First-principles data

| compound | space group | system | lab value | method | remark | computed direct band gap [eV] |
|---|---|---|---|---|---|---|
| orthorhombic SrF₂ | - | (001) slab, d_slab = 11.1 Å | - | PBE0@PBE | - | 8.851 |
| ScAlCTe | R3m | (11-20) slab, d_slab = 3.8 Å | - | PBEsol | - | 1.423 |
| In3Al2P5 | I-4m2 | (100) surface, 4.0 Å film | In3Al2P5 (alloy, P63mc): band gap 2.23 eV (nanostructure, 300 K, photoluminescence) | PBEsol | - | 1.591 |
| Sb₂S₃ | R-3m | - | Sb2S3 (Pnma): smallest direct gap 1.72 eV (single crystal, direct, optical absorption) | optB88-vdW | - | 0.228 |
| YScInN₃ (yttrium scandium indium nitride) | Imm2 | (010) slab, d_slab = 4.7 Å | - | HSE06 | - | 2.538 |
| GeBi₂Se₂Te₂ | R3m | - | - | LDA | - | 0.210 |
| α-GeTe | R3m | (11-20) slab, d_slab = 6.2 Å | - | revPBE+SOC | - | 0.575 |
| GaS | R3m | sheet, 2 layers | bulk GaS (P63/mmc): smallest direct gap 2.92 eV (modulated reflectance at room temperature) | PBE+D3(BJ) | - | 2.224 |
| GeSb₂Se₂Te₂ | R3m | sheet, 2-layer | - | PBE | doubtful: the gap is so narrow that the bands may be crossed or inverted | 0.114 |
| vacancy-ordered double perovskite Rb2SnCl6 | Fm-3m | (111) surface, 17.5 Å film | bulk Rb2SnCl6 (Fm-3m): optical gap 4.42 eV (powder, diffuse reflectance) | PBE0@PBE | - | 4.765 |
| β-PtI₂ | - | - | - | PBE | - | 0.962 |
| In₂Al₂BAs₅ | Cm | - | - | PBEsol+D3(BJ) | - | 0.349 |
| zinc-blende GaN | F-43m | - | band gap 3.3 eV (zincblende, 0 K, direct) | PBEsol | - | 1.567 |
| alpha-Ga2O3 | R-3c | (0001) surface, 9.0 Å film | bulk Ga2O3 (α (corundum), R-3c): smallest direct gap 5.3 eV | HSE06@PBE | - | 4.635 |
| Ba₅P₄ (barium phosphide) | Pnma | - | - | HSE06 | doubtful: the k-mesh, or the interpolation on it, may be too coarse | 1.850 |
| KBiS2 | R-3m | (11-20) surface, 4.2 Å film | bulk KBiS2 (alloy, Fm-3m): band gap 1.23 eV (diffuse reflectance) | HSE06@PBE | - | 3.167 |
| W2S3Se | P2/m | sheet, 2 layers | - | PBE0@PBE | - | 2.879 |
| ordered AlP₀.₅As₀.₅ | P3m1 | (11-20) slab, d_slab = 9.9 Å | - | PBE+D3(BJ) | - | 1.842 |
| SnGeO4 | Cmmm | (010) surface, 9.8 Å film | - | HSE06@PBE | - | 2.508 |
| ordered Mg₀.₅Zn₀.₅O | P-6m2 | (11-20) slab, d_slab = 5.3 Å | Mg0.5Zn0.5O (alloy, P63mc): band gap 4.5 eV (film) | HSE06@PBE | - | 3.828 |
| CsLiBr2 | P4/nmm | (100) surface, 7.8 Å film | - | HSE06@PBE | - | 5.193 |
| ordered AlP₀.₄As₀.₄Sb₀.₂ | Imm2 | (010) slab, d_slab = 6.0 Å | - | r2SCAN | doubtful: the gap is so narrow that the bands may be crossed or inverted | 0.530 |
| MoAsF | R3m | sheet, 2-layer | - | HSE03 | - | 1.695 |
| SiGe | P-6m2 | (0001) surface, 12.9 Å film, hydrogen-capped | - | r2SCAN | - | 1.094 |